With the RPA on formation and cohesion (on PBEsol's orbitals), we obtain for NaSbF6 in R-3 a random-phase-approximation (RPA) formation energy of -2.56 eV per atom and a cohesive energy in the random-phase approximation of 3.47 eV per atom. In the lab, NaSbF6 (Fm-3m) shows a formation enthalpy of -2060 kJ/mol (298 K).
Calculations on ZnCa<sub>2</sub>Ge in #11 with the RPA on formation and cohesion (on PBEsol's orbitals) yield a random-phase-approximation (RPA) formation energy of -0.49 eV per atom and a cohesive energy in the random-phase approximation of 2.44 eV per atom.
With the RPA on formation and cohesion (on PBEsol's orbitals), we obtain for L12 LaPb3 in Pm-3m a random-phase-approximation (RPA) formation energy of -0.49 eV per atom. Measurements on it find a formation enthalpy of -229 kJ/mol (give or take 0.022, at 300 K, by direct isoperibol calorimetry).
With the RPA on formation and cohesion (on PBEsol's orbitals), we obtain for ScNiAs in P-62m (remark: from grey As) a random-phase-approximation (RPA) formation energy of -1.03 eV per atom.
With the RPA on formation and cohesion (on PBEsol's orbitals), we obtain for PbPt<sub>2</sub>La<sub>2</sub> in #127 a random-phase-approximation (RPA) formation energy of -1.00 eV per atom.
With the RPA on formation and cohesion (on PBEsol's orbitals), we obtain for NbSiSb in #129 a random-phase-approximation (RPA) formation energy of -0.50 eV per atom.
With the RPA on formation and cohesion (on PBEsol's orbitals), we obtain for GaNiZr in #189 (remark: from hcp Zr) a random-phase-approximation (RPA) formation energy of -0.70 eV per atom.
With the RPA on formation and cohesion (on PBEsol's orbitals), we obtain for LiGaSi in P63mc a random-phase-approximation (RPA) formation energy of -0.23 eV per atom and a cohesive energy in the random-phase approximation of 3.05 eV per atom.
Calculations on Li<sub>2</sub>NaBN<sub>2</sub> in #58 with the RPA on formation and cohesion (on PBEsol's orbitals) yield a random-phase-approximation (RPA) formation energy of -0.83 eV per atom and a cohesive energy in the random-phase approximation of 4.01 eV per atom.
With the RPA on formation and cohesion (on PBEsol's orbitals), we obtain for L12 Pt<sub>3</sub>Sc in #221 a random-phase-approximation (RPA) formation energy of -1.09 eV per atom. In the lab, it shows a formation enthalpy of -380 kJ/mol.
With the RPA on formation and cohesion (on PBEsol's orbitals), we obtain for CaHg2 in I4/mmm a random-phase-approximation (RPA) formation energy of -0.48 eV per atom and a cohesive energy in the random-phase approximation of 1.21 eV per atom. When CaHg2 (phase not stated) is measured, the formation enthalpy is -169 kJ/mol (298 K, Knudsen effusion mass spectrometry).
Calculations on MoB in #62 with the RPA on formation and cohesion (on PBEsol's orbitals) yield a random-phase-approximation (RPA) formation energy of -0.48 eV per atom and a cohesive energy in the random-phase approximation of 6.43 eV per atom. In the lab, MoB (phase not stated) shows a formation enthalpy of -21 kcal/mol (298 K).
Calculations on L12 Pd<sub>3</sub>Ti with the RPA on formation and cohesion (on PBEsol's orbitals) (remark: from hcp Ti) yield a random-phase-approximation (RPA) formation energy of -0.68 eV per atom. In the lab, Pd3Ti (P63/mmc) shows a formation enthalpy of -260 kJ/mol.